At the DFT (r2SCAN) level, FeNi3 in C2/m shows a density of states within about 0.2 eV of the Fermi level of 0.999 states/eV per atom, a mean Fermi velocity of 3.041 10⁵ m/s, a spin polarisation near the Fermi level of -71.59 % and a largest spin moment on one atom of 3.028 μB. As measured, FeNi3 (phase not stated) has an ordered moment of 2.97 μB (for Fe, ordered alloy, order about 0.9 assumed, neutron diffraction).
At the PBE+D3(BJ) level, GeSSe in P3m1 shows a lowest optical phonon at the zone centre (negative if imaginary) of 139.8 cm⁻¹.
According to DFT-PBEsol, weberite-type AlNiNa2F7 has a lowest optical phonon at the zone centre (negative if imaginary) of 19.91 cm⁻¹.
According to DFT-PBE, ordered Sn0.25Si0.75 in P-4m2 has a lattice constant a of 4.061 Å, a lattice constant c of 5.790 Å, a density of 3.530 g/cm³, a mean distance to the nearest neighbour of 2.454 Å, a shortest distance from Si to its first shell of neighbours of 2.411 Å and a longest distance from Si to its first shell of neighbours of 2.581 Å.
At the DFT (r2SCAN) level, Pb2SbNbO6 in Pmm2 shows a calculated smallest direct gap of 1.438 eV.
According to DFT-PBE, SnGe2SiO8 in Pmmm (+0.75% biaxial strain in the (001) plane) has a longest distance from O to its first shell of neighbours of 2.003 Å and a strain normal to the (001) plane of -0.173 %.
At the DFT-PBEsol level, ordered W0.5Mo0.5Ru3 in P-6m2 (-1% biaxial strain in the (0001) plane) shows a strain normal to the (0001) plane of 0.634 %.
According to SevenNet-0 (machine-learned potential), CuAu2Zr6 in C2/m (+2.4% shear strain between [010] and [100]) has an energy relative to the unstrained cell of 0.816 meV/atom and a shear stress of 0.517 GPa.
At the DFT (LDA) level, Mo2RuSi6 in P-3m1 (remark: doubtful: it includes the strain energy of another functional's geometry) shows a formation energy of -0.14 eV per atom.
According to PBE+U, Co2SrGe2O8 in P1 has a formation energy of -1.99 eV per atom.
At the PET-OMat-S (machine-learned potential) level, Sc3TlB in Pm-3m (at 6 GPa) shows a volume of 19.3 Å³ per atom. When Sc3TlB (Pm-3m) at ambient pressure is measured, the volume is 18.47 Å³/atom (diffraction).
According to DFT (r2SCAN), CuAu-type In0.5Ga0.5As (-1.5% biaxial strain in the (001) plane) has a volume of 25.1 Å³ per atom.
According to DFT (r2SCAN), MoSiC2 in P3m1 (-1.5% uniaxial strain along [0001]) (remark: without LO-TO splitting) has a highest zone-center phonon frequency of 795 cm⁻¹.
At the PET-OMAD-S (machine-learned potential) level, RhMo in R-3m (+2% biaxial strain in the (0001) plane, other dimensions held) (remark: without LO-TO splitting) shows a highest zone-center phonon frequency of 174 cm⁻¹.
According to DFT (r2SCAN), Zn3S2Se in R3 has a volume of 20.6 Å³ per atom.
At the PET-OMAD-S (machine-learned potential) level, K2TaNbO6 in R3m (at 6 GPa) shows a volume of 12.3 Å³ per atom.
At the MS2 level, Mg2CdZn5Se8 in R3m (-3% biaxial strain in the (0001) plane) shows a mean electron effective mass of 0.13 electron masses.
At the MACE-MPA-0+D3(BJ) (machine-learned potential) level, 1T-SnSe2 (-0.75% uniaxial strain along [0001]) shows an energy relative to the unstrained cell of 0.100 meV/atom and a uniaxial stress, positive in tension of -0.169 GPa.
According to DFT (LDA), In2ScYN4 in Cm has a calculated smallest direct gap of 1.383 eV.
At the DFT-PBEsol level, TiHfZrSr3O9 in Amm2 (at 5 GPa) shows a calculated band gap of 2.64 eV.
According to DFT-PBE, HgMn3S3Se in Pm has a volume of 23.8 Å³ per atom.
At the PET-OMat-S (machine-learned potential) level, ordered CrSe0.5Te0.5 in P-3m1 shows a bulk modulus of 58 GPa.
At the DFT-PBEsol level, PdPtGeSi in Pm shows a lattice constant a of 5.676 Å, a lattice constant b of 3.568 Å, a lattice constant c of 6.069 Å, a density of 10.87 g/cm³, a mean distance to the nearest neighbour of 2.458 Å and a β of the conventional cell of 90.01 °.
According to DFT-PBEsol, rutile WO2 in P42/mnm has a density of 10.92 g/cm³, a mean distance to the nearest neighbour of 1.966 Å, a lattice constant a of 4.954 Å, a lattice constant c of 2.675 Å and a mean distance from the W site to its 6 nearest neighbours of 2.013 Å. Experimentally, WO2 (monoclinic, P21/c) has a density of 10.82 g/cm³ (X-ray density).